First-principles data

Measurements on Pt5Se4 (P21/c) find a volume of 18.35 Å³/atom (diffraction). We ran r2SCAN meta-GGA on monoclinic Pt$_5$Se$_4$ (#14) and found that its average volume per atom is 18.8 Å^3/atom. In experiments on LiB3O5 (Pna21), a = 8.501, b = 7.404, c = 5.211 Å (198 K, diffraction, on the paper's own axes). When LBO (LBO) is calculated with vdW-DF2, the unit-cell edge length a is 8.484 angstrom, the unit cell dimension b is 7.427 angstrom and the unit-cell edge length c is 5.287 angstrom. Experimentally, LuCd4O10B3 (Cm) has a volume of 11.77 Å³/atom (293 K, diffraction). When monoclinic LuCd$_4$O$_{10}$B$_3$ (#8) is calculated with AM05, the average volume per atom is 11.7 Å^3/atom. In experiments on Na2S (Fm-3m), a = 6.539 Å (antifluorite). We ran OFR2 on antifluorite Na2S (Fm-3m) and found that its unit-cell edge length a is 6.466 angstrom. We ran r2SCAN+D4 on Nb (Im-3m) and found that its total magnetic moment per atom is 0.00 μB per atom. When ω-tungsten diboride is calculated with rev-vdW-DF2, the isotropic shear modulus is 222 GPa, the effective isotropic Young modulus Y is 543 GPa, the ν$_{iso}$ is 0.222, the elastic tensor component C$_{11}$ is 596 GPa, the elastic tensor component C$_{12}$ is 149 GPa and the elastic tensor component C$_{13}$ is 194 GPa. When Li (Im-3m) is measured, the C11 is 13.4 GPa (bcc, single crystal, 195 K, adiabatic), the C12 is 11.4 GPa (single crystal, 298 K, adiabatic) and the C44 is 9.6 GPa (single crystal). We ran DFT-LDA on cubic elemental lithium (Li) (#229) (remark: from a calculation that gave no moduli) and found that its elastic tensor component C$_{11}$ is 15.6 GPa, its elastic tensor component C$_{12}$ is 14.7 GPa, its elastic tensor component C$_{13}$ is 14.7 GPa, its elastic tensor component C$_{33}$ is 15.6 GPa, its elastic tensor component C$_{44}$ is 11.3 GPa and its elastic tensor component C$_{66}$ is 11.3 GPa. As measured, ZnTm (Pm-3m) has a C44 of 52.2 GPa (300 K). We ran r2SCAN0 on CsCl-type ZnTm and found that its elastic tensor component C$_{33}$ is 111 GPa, its elastic tensor component C$_{44}$ is 65.0 GPa and its elastic tensor component C$_{66}$ is 65.0 GPa. Measurements on CrB (Cmcm) find a = 2.978, b = 7.87, c = 2.935 Å (on the paper's own axes). When orthorhombic chromium monoboride (CrB) (#63) is calculated with DFT (PBEsol), the unit-cell edge length a is 2.895 angstrom and the unit cell dimension b is 7.775 angstrom. When B2 RuZr (#221) is calculated with BLYP, the total magnetic moment per atom is 0.00 μB per atom. We ran rVV10 on monoclinic potassium lead chloride (KPb$_2$Cl$_5$) (#14) and found that its bulk modulus is 29 GPa. When V2O3 (R-3c) is measured, the ordered moment is 1.2 μB (for V). We ran HSE06+D3 on rhombohedral divanadium trioxide and found that its site-resolved spin magnetic moment of V is 1.46 Bohr magnetons. Measurements on Ag8GeS6 (Pna21) find a formation enthalpy of -288 kJ/mol (at 298 K, by electromotive force measurements). We ran rVV10 on Ag8GeS6 (Pna21) (remark: it relaxed far from the starting structure) and found that its E$_f$ is -0.15 eV atom⁻¹. We ran DFT (PBE) on rhombohedral vanadium trichloride (VCl$_3$) (#148) and found that its site-resolved spin magnetic moment of V is 1.75 Bohr magnetons. Experimentally, SrIn2O4 (Pnma) has an optical gap of 3.8 eV (from a Tauc plot, at an unstated temperature, by diffuse reflectance, on a powder). We ran QSGW on CaFe2O4-type strontium indium oxide (on the r2SCAN structure) and found that its calculated E$_g$ (direct) is 5.11 eV. We ran vdW-DF2 on pyrite-type zinc disulfide and found that its E$_f$ is -0.44 eV atom⁻¹. We ran r2SCAN+rVV10 on szomolnokite (FeSO$_4$·H$_2$O) and found that its elastic tensor component C$_{33}$ is 73.5 GPa, its elastic tensor component C$_{44}$ is 25.3 GPa and its elastic tensor component C$_{66}$ is 26.9 GPa. When chalcopyrite copper thiogallate (#122) is calculated with revPBE, the isotropic shear modulus is 35.0 GPa, the effective isotropic Young modulus Y is 89.7 GPa, the ν$_{iso}$ is 0.283, the elastic tensor component C$_{11}$ is 97.4 GPa, the elastic tensor component C$_{12}$ is 53.5 GPa and the elastic tensor component C$_{13}$ is 54.5 GPa. Experimentally, WB4 (hexagonal hP10, P63/mmc) has a bulk modulus of 262.5 GPa (single crystal, 295 K, single-crystal X-ray diffraction under pressure to 54 GPa). We ran RPA on hexagonal tungsten tetraboride (WB$_4$) (#194) (on the r2SCAN structure) and found that its bulk modulus is 290 GPa. Experimentally, PrScO3 (Pnma) has a volume of 13.01 Å³/atom (298 K, diffraction). We ran r2SCANh on orthorhombic praseodymium scandium oxide (PrScO$_3$) (#62) and found that its average volume per atom is 13.1 Å^3/atom. When CuFe2O4 (phase not stated) is measured, the formation enthalpy is -230.69 kcal/mol (single crystal, 298 K). When inverse spinel cupric ferrite (#74) is calculated with r2SCAN+D3 (remark: D3 may have made this false), the E$_f$ is -1.41 eV atom⁻¹. When beta-tripotassium hexafluoroaluminate (#87) is calculated with B3LYP, the calculated E$_g$ (direct) is 8.77 eV. We ran MS2 on Ni2TiAl (Fm-3m) and found that its site-resolved spin magnetic moment of Ni is 0.34 Bohr magnetons. When monoclinic MoAg$_2$I$_4$O$_{14}$ (#15) is calculated with LAK, the unit-cell edge length a is 12.830 angstrom, the unit cell dimension b is 5.788 angstrom, the unit-cell edge length c is 17.721 angstrom and the ∠(a, c) is 98.99 °.